InAl2NP2 (Cm); GGA-PBEsol; transverse speed of sound in a polycrystal 3.586 km/s; elastic Debye temperature 455.5 K
YSc2InN (P4/mmm), -0.75% uniaxial strain along [110]; r²SCAN; lowest optical phonon at the zone centre (negative if imaginary) 112.7 cm⁻¹
spinel MgV2O4 (Fd-3m), +0.8% uniaxial strain along [001]; SevenNet-0 (machine-learned potential) (remark: not the ground state); volume 11.2 Å³/atom; vs experiment: unstrained MgV2O4 (Fd-3m): volume 10.66 Å³/atom (diffraction)
GeOSr3 (Imma, No. 74); r²SCAN; calculated band gap 0.45 eV
RuSi2Zr2 (Immm, No. 71); HISS; calculated band gap 0.00 eV
In2O3 (C2/m); DD-RSH-CAM; calculated smallest direct gap 3.657 eV; vs experiment: In2O3 (cubic bixbyite, Ia-3): band gap 2.7 eV (single crystal, photoemission)
CaGeLi2S2Se2 (Fmm2, No. 42); AM05; volume 21.0 Å³/atom
OSeTiZr (P-6m2, No. 187); GGA-PBEsol; density of states within about 0.2 eV of the Fermi level 0.654 states/eV per atom; shear modulus (Hill average) 63.17 GPa; Young's modulus (Hill average) 167.0 GPa; elastic constant C11 215.1 GPa; elastic constant C12 117.7 GPa; elastic constant C13 120.1 GPa